Task: estimate the HSE06, on the structure from r2SCAN, of the electrons alone, at long wavelengths result for calcite-type InBO3 (R-3c).
Answer: refractive index in HSE06 1.818 and birefringence in HSE06 0.101
Measurements on it find a refractive index of 1.8733 (at 643.8 nm, in the basal plane, minimum-deviation prism).

Q: What does HSE06, on the structure from r2SCAN, of the electrons alone, at long wavelengths give for BaTeO₃ (R3m)?
A: The refractive index in HSE06 is 2.039 and the birefringence in HSE06 is 0.111.

Q: What does HSE06, on the structure from r2SCAN+rVV10, of the electrons alone, at long wavelengths give for MgCdSi2As4 (I-4)?
A: The refractive index in HSE06 is 3.072 and the birefringence in HSE06 is 0.002.

Q: What does HSE06, on the structure from r2SCAN, of the electrons alone, at long wavelengths give for K2Pb2Si2O7 (P-3m1)?
A: The refractive index in HSE06 is 1.809 and the birefringence in HSE06 is 0.164.
In experiments on K2Pb2Si2O7 (phase not stated), the refractive index is 1.93 (at 589 nm, middle principal value).

Q: What does HSE06, on the structure from r2SCAN, of the electrons alone, at long wavelengths give for ordered K₀.₅Na₀.₅AlSiO₄ (P1)?
A: The refractive index in HSE06 is 1.523 and the birefringence in HSE06 is 0.009.

Q: What does HSE06, on the structure from r2SCAN, of the electrons alone, at long wavelengths give for GaBr2O4(ClO2) (P1)?
A: The refractive index in HSE06 is 1.658 and the birefringence in HSE06 is 0.322.

Task: estimate the HSE06, on the structure from r2SCAN, of the electrons alone, at long wavelengths result for Na2Be(N3)N (Aea2).
Answer: refractive index in HSE06 1.753 and birefringence in HSE06 0.246

Q: What does HSE06, on the structure from r2SCAN, of the electrons alone, at long wavelengths give for SrRe₂O₈ (P2₁/c)?
A: The refractive index in HSE06 is 1.597 and the birefringence in HSE06 is 0.015.